Formula	Space group	Case	Theory	Bulk modulus [GPa]	experimental value
Gd2RbCl7	Cmmm	-	DFT (r2SCAN)	32	-
HfO	P-62m	-	DFT (r2SCAN)	225	-
Ni2YSi	P63/mmc	-	DFT (r2SCAN)	122	-
Ru4Nb2HoGe2	P4/mmm	-	DFT (PBE)	158	-
Pt2Au7In3	P4/mmm	-	DFT (r2SCAN)	144	-
Cu2YLiAs2	P-3m1	-	DFT (r2SCAN)	84	-
CoNi3Ge3Sb	Pm	-	DFT (r2SCAN)	142	-
TaLi6KO6	R-3m	-	DFT (r2SCAN)	103	-
Cr2N	Pnnm	ISPIN = 1	DFT (PBE)	287	Cr2N (P-31m): bulk modulus = 275 GPa (powder, synchrotron X-ray diffraction in a diamond anvil cell)
GaNiHf	P-62m	-	DFT (PBE)	149	-
ZrEuS3	Pnma	-	DFT (r2SCAN)	75	-
NaAgS	Fddd	-	r2SCAN+rVV10	38	-
NbCo2Si2	I4/mmm	-	DFT (r2SCAN)	223	-
NaSiH3	Cm	-	DFT (r2SCAN)	14	-
GaCuY2	Amm2	-	DFT (r2SCAN)	70	-
MoHfSi	P-62m	-	DFT (r2SCAN)	191	-